Simulation summary

formula	symmetry	system	experiment	functional	remark	result
HgK2O6Te2	P-1	(11-1) face	-	r²SCAN	-	surface energy 0.21 J/m²
Nb-V-Ga compound NbV2Ga	Fm-3m	-	-	r²SCAN	-	magnetic moment 0.00 μB/atom
O6Ru2S	P-1	-	-	r2SCAN+rVV10	the magnetic order is undecided	site magnetic moment (max.) 0.74 μ_B; μ_0M 0.00 T; magnitude of the spin polarization at the Fermi level 35 %
CoThCl6 (cobalt thorium chloride)	Pnna	-	-	HSE06+D3	-	average volume per atom 29.4 Å³/atom
FeO6Sb3	P21/c	-	-	r2SCAN+U+rVV10	-	calculated smallest direct gap 2.15 eV
Al2GeS	I-42d	-	-	r2SCAN+rVV10	-	density 3.04 g/cm^3; formation energy with respect to competing phases 49 meV atom⁻¹; cohesive energy E_c 4.16 eV/atom
Zn2MoO5 (zinc molybdenum oxide)	C2/m	-	-	PET-MAD, harmonic, on a structure that the potential relaxed and DFT didn't	-	lowest zone-center optical phonon frequency (MLIP, imaginary shown as negative) 49 1/cm; MLIP highest zone-center phonon frequency without the non-analytical correction 913 1/cm; lowest phonon frequency at cell-doubling wavevectors from a machine-learning potential (negative if imaginary) 29 1/cm; MLIP minimum phonon frequency ω_min (negative if imaginary, otherwise 0) 0 1/cm; MLIP maximum phonon frequency 962 1/cm; ⟨ω_ph⟩ (ML potential) 340 1/cm
Al2HgNb2Si2Zn2	Cmcm	-	-	r²SCAN	-	average volume per atom 16.4 Å³/atom
GaMgNbO6Zn	R3	-	-	GGA-PBEsol	-	density 5.56 g/cm^3; formation energy with respect to competing phases 71 meV atom⁻¹
Ba2SrGe2 (barium strontium germanide)	Pm	-	-	r²SCAN	-	density 4.81 g/cm^3; formation energy with respect to competing phases 21 meV atom⁻¹; cohesive energy E_c 3.39 eV/atom; electronic DOS g(E_F) 0.11 per eV per atom
Ga2S6SiZn	Pna21	-	-	r2SCAN+rVV10	-	density 3.37 g/cm^3; formation energy with respect to competing phases 23 meV atom⁻¹; cohesive energy E_c 3.93 eV/atom
α-zinc aluminum sulfide	-	-	volume = 17.88 Å³/atom (diffraction)	r²SCAN	-	average volume per atom 17.9 Å³/atom
Cu3GeO9Si2	Pmma	-	-	r2SCAN+U	-	average volume per atom 11.7 Å³/atom
VNi3P3 (vanadium nickel phosphide)	P21/m	-	-	r2SCAN+rVV10	the magnetic order is undecided	magnetic moment 0.00 μB/atom
NaHgAs (sodium mercury arsenide)	Pnma	(100) face	-	r2SCAN+rVV10	-	surface energy 0.43 J/m²
Ca-Mn-Al compound Ca2MnAl3	P4332	-	-	r²SCAN	-	E_form -0.28 eV/atom
PbSnO4	P2/c	-	-	r²SCAN	-	average volume per atom 12.8 Å³/atom
Bi2NiS5 (bismuth nickel sulfide)	P1	-	-	r2SCAN+rVV10	-	E_form -0.37 eV/atom
Ca4TiAs4	P212121	-	-	r²SCAN	-	average volume per atom 25.1 Å³/atom
Cu2Li14O48Os7Ta9	R3	-	-	r2SCAN+U	-	calculated bandgap 0.82 eV
AsBO3Se	P21	-	-	r2SCAN+rVV10	-	average volume per atom 14.9 Å³/atom
Mo2Re2H3 (molybdenum rhenium hydride)	Pbam	(110) face	-	GGA-PBEsol	-	surface energy 2.83 J/m²
YMgGaO4 (yttrium magnesium gallium oxide)	Pnma	-	-	r²SCAN	-	average volume per atom 12.5 Å³/atom
MgV5O12 (magnesium vanadium oxide)	P1	-	-	HSE	-	calculated smallest direct gap 2.10 eV; density 3.23 g/cm^3; formation energy with respect to competing phases 34 meV atom⁻¹